DFT results

LiGaNCl (R3m); HSE06@PBE; calculated bandgap energy 3.65 eV
Zn$_2$HfSnO$_6$ (R3); DFT (PBEsol) (remark: doubtful); m$_h$* (harmonic average over directions) 3.930 m0
Mg$_2$CuTi (P4/mmm), under 16 GPa pressure; DFT-LDA; density of electronic states g(E) within roughly 0.2 eV on either side of the Fermi level 0.911 states/eV per atom; Fermi-surface average of v$_F$ 3.265 10⁵ m/s
3R-GaSe; RPBE+D3; calculated bandgap energy 0.77 eV; vs lab value: band gap 2.1 eV (Photoluminescence)
wurtzite ZnTe (P6$_3$mc), ε = -3% along [0001], all other strain components zero; PET-OMat-S+D3(BJ) (machine-learned potential); E$_{strained}$ − E$_{unstrained}$ 8.496 meV atom⁻¹; stress along the uniaxial loading direction (positive for tension) -3.269 GPa
rock-salt CaO (Fm$\bar{3}$m); DFT (PBE); average volume per atom 14.1 Å³ per atom; vs lab value: volume 13.91 Å³/atom (diffraction)
ordered Sn$_{0.25}$Ge$_{0.125}$Si$_{0.625}$ (Cm); PW91; formation enthalpy 0.16 eV atom⁻¹
MgLaTiO$_4$ (I4mm); DFT (r2SCAN); mass density 5.275 g/cm3; mean distance to the closest neighbouring atom 1.924 Å; cell length a 3.843 Å; c-axis length 11.72 Å; Ti-site bond length averaged over the 9 nearest neighbours 2.506 Å
PbGeO2 (Cm), at 4 GPa; rev-vdW-DF2; electron band mass 0.38 m0
Ba$_2$CaTi$_3$O$_9$ (P$\bar{3}$m1); DFT-LDA (remark: doubtful); m$_h$* (harmonic average over directions) 1.153 m0
VS2, sheet, +2% biaxial strain in its plane; DFT (PBE); min. optical phonon freq. at Γ (imag. as negative) 187.7 1/cm
β-quartz SiO$_2$; DFT (PBEsol); calculated minimum direct band gap 5.747 eV; vs lab value: SiO2 (P42/mnm): optical gap 8.75 eV (single crystal, 290 K, optical absorption threshold)
SrI2 (Pnma), -0.75% uniaxial strain along [100]; DFT (PBE); calculated minimum direct band gap 3.826 eV
YScSb4 (Amm2); DFT (PBE); longest Sb–neighbour distance in the first coordination sphere 3.790 Å
FeNiB$_2$ (Amm2); WC; total magnetic moment per atom 0.23 μ_B/atom
Sr2MoTiO6 (P4/mmm); PET-OMat-S (machine-learned potential); elastic constant C$_{44}$ 71.07 GPa; Poisson's ratio ν$_H$ in the Hill approximation 0.281; isotropic aggregate V$_P$ 7.005 km/s; polycrystalline transverse sound velocity 3.865 km/s; Debye temperature from elastic wave velocities 547.7 K
CoCu (R$\bar{3}$m); AM05; calculated bandgap energy 0.00 eV
Ta$_2$V$_3$MoC$_6$ (P3m1); DFT (PBEsol); formation enthalpy -0.45 eV atom⁻¹
ordered In$_2$S$_{1.5}$Se$_{1.5}$ (P2/m), ε$_{biax}$ = -1.5% in the (001) plane; r2SCAN+D3(BJ); E$_{strained}$ − E$_{unstrained}$ 4.813 meV atom⁻¹; average in-plane stress (tensile positive) -2.160 GPa
TiFe$_5$Co$_6$ (P2/m); MACE-MPA-0 (machine-learned potential); formation enthalpy -0.10 eV atom⁻¹
MgPd (Pm$\bar{3}$m), keeping the MgAg lattice; DFT (PBEsol); mean distance to the closest neighbouring atom 2.842 Å; Pd-site bond length averaged over the 8 nearest neighbours 2.842 Å
demicheleite-(Cl) (BiSCl), ε$_{biax}$ = +0.5% in the (001) plane; DFT-LDA; average volume per atom 24.4 Å³ per atom; vs lab value: unstrained BiSCl (Pnma): volume 25.33 Å³/atom (diffraction)
BaTeSe (Fmmm), ε$_{biax}$ = +1% in the (010) plane; PET-OMat-S (machine-learned potential); average volume per atom 37.1 Å³ per atom
WSiC2 (P3m1), -0.5% uniaxial strain along [11-20]; DFT (PBEsol); average volume per atom 11.5 Å³ per atom
Zr$_4$Al$_2$CO (P$\bar{3}$1m); optB88-vdW; density of electronic states g(E) within roughly 0.4 eV on either side of the Fermi level 0.400 states/eV per atom
HfZrC2 (P4/mmm), -3% uniaxial strain along [100]; DFT-LDA; average volume per atom 12.1 Å³ per atom
RuWO5 (I4mm); DFT (PBE); calculated bandgap energy 0.00 eV
ZnCdP2S6, sheet, +2% biaxial strain in its plane; DFT (PBEsol); calculated minimum direct band gap 2.151 eV
GaBP2 (R3m); PBEsol+D3(BJ); formation enthalpy -0.11 eV atom⁻¹
Ge$_4$S$_3$SeTe$_4$ (P3m1); rev-vdW-DF2; density of electronic states g(E) within roughly 0.4 eV on either side of the Fermi level 0.619 states/eV per atom
ZnGeN$_2$ (R3m), ε$_{biax}$ = +0.8% in the (0001) plane; DFT (PBE); E$_{strained}$ − E$_{unstrained}$ 1.558 meV atom⁻¹; average in-plane stress (tensile positive) 2.533 GPa
NaPt$_4$Sb$_2$ (R$\bar{3}$m); SevenNet-0 (machine-learned potential); average volume per atom 20.8 Å³ per atom